{"compound": "Nb4Ag2O11", "space_group": "R3c, No. 161", "measured": "band gap 3.1 eV", "method": "B3LYP", "computed widest gap near the Fermi level [eV]": 4.120, "computed gap between filled and empty levels [eV]": 4.120}
{"compound": "Cd5SeTe4", "space_group": "Cm, No. 8", "measured": "Cd5SeTe4 (alloy, F-43m): band gap 1.43 eV (photoluminescence)", "method": "PBE0@PBE", "computed widest gap near the Fermi level [eV]": 1.801, "computed gap between filled and empty levels [eV]": 1.801}
{"compound": "Sb2Se2Te", "space_group": "R3m", "system": "neutral Se vacancy (6-fold site), 35-atom cell", "method": "HSE06@PBE", "computed widest gap near the Fermi level [eV]": 0.671, "computed gap between filled and empty levels [eV]": 0.671}
{"compound": "O3-NaCrO2", "space_group": "R-3m", "method": "DFT-PBEsol", "remark": "not the ground state", "computed widest gap near the Fermi level [eV]": 1.175, "computed gap between filled and empty levels [eV]": 1.175}
{"compound": "defect chalcopyrite Al2CdTe4", "space_group": "I-4, No. 82", "system": "Zn incorporated on the Al sublattice (site 2 of 2), substitution level 1/10", "method": "DFT-HSE06", "computed widest gap near the Fermi level [eV]": 2.084, "computed gap between filled and empty levels [eV]": 0.056, "largest spin moment on one atom [μB]": 0.069}
{"compound": "PbFe2TiO6", "space_group": "R3", "method": "DFT-PBEsol", "computed widest gap near the Fermi level [eV]": 0.695, "computed gap between filled and empty levels [eV]": 0.695}
{"compound": "wurtzite MgTe", "space_group": "P63mc", "system": "I substituting for Te, under -0.5% of biaxial strain in the (0001) plane, 1 in 18", "measured": "undoped MgTe (β, wurtzite, P63mc): band gap 3.49 eV (direct)", "method": "PBE+D3", "computed widest gap near the Fermi level [eV]": 2.396, "computed gap between filled and empty levels [eV]": 0.000}
{"compound": "ZnMg2O3", "space_group": "Immm, No. 71", "system": "neutral O vacancy (site 2 of 2), +1.5% biaxial strain in the (001) plane (cubic {110}), 30-atom supercell", "method": "PBE+D3(BJ)", "computed widest gap near the Fermi level [eV]": 2.531, "computed gap between filled and empty levels [eV]": 2.531}